Simulation summary

hexagonal Mo3VS8 (P-6m2)
functional: rSCAN
net magnetic moment μ: 0.08 Bohr magnetons per atom

orthorhombic HfNi5 (Cmmm)
functional: r²SCAN
formation energy from the elements: -0.25 eV atom⁻¹

tetragonal TaFe6Cd (P4/mmm), keeping the TaFe6Ga lattice
functional: LAK
DOS near EF (about ±0.2 eV): 0.471 states/eV per atom
spin polarization ratio near the Fermi energy: -65.97 %
maximum local spin moment: 2.522 μ_B

tetragonal BaSrMnZn2As2O2 (I4mm), ε_biax = +1% in the (001) plane, all other strains zero
functional: r²SCAN
DOS near EF (about ±0.2 eV): 0.055 states/eV per atom
spin polarization ratio near the Fermi energy: 42.32 %
maximum local spin moment: 4.358 μ_B
elastic strain energy: 2.395 meV atom⁻¹
⟨σ∥⟩ (tension positive): 2.089 GPa

orthorhombic Ir3Fe (Cmcm), biaxially strained by -1% in the (001) plane
functional: HSE
net magnetic moment μ: 0.00 Bohr magnetons per atom

rhombohedral MgZnO2 (R3m)
functional: evGW@r2SCAN
calculated band gap: 4.36 eV
experiment: MgZnO2 (alloy, P63mc): band gap = 4.5 eV (film)

AuC2N3 (Cmcm)
functional: rVV10
remark: doubtful
hole conductivity effective mass (directional harmonic mean): 0.908 m₀

Mo2S3Te, 2D sheet
functional: HSEsol
remark: doubtful
electron affinity: 4.43 eV

tetragonal Ba2BiO3F (P4/nmm)
functional: SevenNet-l3i5 (machine-learned potential)
formation energy from the elements: -2.35 eV atom⁻¹

Cu2As2O7 (C2/m), +1.6% uniaxial strain along [001]
functional: r²SCAN
net magnetic moment μ: 0.18 Bohr magnetons per atom

orthorhombic TiNiGe4 (F222)
functional: MS1
DOS near EF (about ±0.2 eV): 0.510 states/eV per atom

TaNb3S8 (Imm2), at 3 GPa
functional: rev-vdW-DF2
volume per atom: 17.9 A^3/atom

orthorhombic BaCaTi2O6 (Amm2)
functional: GGA-PBEsol
formation energy from the elements: -3.24 eV atom⁻¹

hexagonal Li3N (P6/mmm), biaxially strained by +2.4% in the (0001) plane
functional: GW (G₀W₀@PBE)
calculated smallest direct gap: 1.920 eV

rhombohedral Mo4C3 (R-3m)
functional: HSE12+SOC
volume per atom: 11.2 A^3/atom

monoclinic V2OH2F2 (C2/c)
functional: r2SCAN0
net magnetic moment μ: 0.57 Bohr magnetons per atom

triclinic BaSrAg2O8 (P1), keeping the BaSrCu2O8 lattice
functional: MN15
calculated band gap: 4.25 eV

trigonal Ir3Si2 (P-3m1), biaxially strained by -1% in the (0001) plane
functional: r²SCAN
DOS near EF (about ±0.2 eV): 0.194 states/eV per atom
elastic strain energy: 3.117 meV atom⁻¹
⟨σ∥⟩ (tension positive): -3.562 GPa

rhombohedral Sn2Ge3SSe4 (R3m)
functional: HSE
lattice constant a: 4.003 Å
lattice constant c: 52.79 Å
ρ_calc: 5.463 g cm⁻³
mean nearest-neighbour distance: 2.697 Å
shortest Se–neighbor distance in the first coordination shell: 2.661 Å
maximum first-shell bond length around selenium: 3.081 Å

monoclinic Ag2Sb2MnSe6 (C2), ordered, space group C2, 67% unlike pairs
functional: r²SCAN
volume per atom: 23.8 A^3/atom

C2H6S2 (P212121), +4.5% shear strain between [100] and [010]
functional: r2SCAN+D3(BJ)-ATM
electron band mass: 1.36 m₀

KTaO3 (Pm-3m), started as Pm-3m
functional: DD-r2SCANH
calculated band gap: 4.01 eV
experiment: band gap = 3.5 eV (perovskite, approximate)

rhombohedral Ti3Si4C7 (R3m)
functional: r²SCAN
calculated smallest direct gap: 1.453 eV

bcc In
functional: PET-OMat-S (machine-learned potential)
volume per atom: 27.7 A^3/atom
experiment: In (I4/mmm): volume = 26.02 Å³/atom (diffraction)